First-principles data

| crystal | space group | system | theory | theoretical bandgap energy [eV] | lab value |
|---|---|---|---|---|---|
| rock-salt strontium telluride | - | - | PBEsol+SOC | 1.29 | smallest direct gap 3.6 eV (optical spectroscopy) |
| Lu4PdCd | F-43m | on the lattice of Lu4NiCd | GGA-PBEsol | 0.00 | - |